Computed values

| Formula | Space group | System | Method | Remark | Calculated bandgap [eV] | measured |
|---|---|---|---|---|---|---|
| lanthanum orthoantimonate | I4₁/a, #88 | - | SG4 | - | 2.59 | - |
| L12 TiCo3 | Pm-3m | +1.2% biaxial strain in the (110) plane | r²SCAN | doubtful | 0.00 | - |
| Rb₂PdOSe | Imm2, #44 | strained +5.4% in shear between [010] and [001] | rev-vdW-DF2 | - | 0.83 | - |
| Ag₂Pt₃Zn | P4/mmm, #123 | - | HSE | - | 0.00 | - |
| KLaSrF₆ | P3, #143 | - | HSE | - | 9.24 | - |
| ordered Cs₁.₅Rb₀.₅N₃I | P4, #75 | - | r²SCAN | - | 4.72 | - |
| Mo4S5Se3 | P3m1 | - | HSE06+D3(BJ) | - | 0.89 | - |
| Pb6S5Te | C2/m | - | evGW@r2SCAN | - | 0.76 | - |
| ordered Mg₀.₂₅Zn₀.₇₅S | C2/m, #12 | - | LC-ωPBE | - | 6.00 | Mg0.25Zn0.75S (alloy, P63mc): band gap = 3.95 eV (film, 300 K, optical transmission) |
| ScGeSe3 | Cmc21 | +1% biaxial strain in the (010) plane | HSE | - | 0.00 | - |
| dimagnesium tricarbide | Pnnm, #58 | (001) biaxial strain, ε = -1.2% | GGA-PBEsol | - | 1.71 | - |
| Hg4ZnSe2Te3 | Imm2 | - | SOGGA | - | 0.00 | - |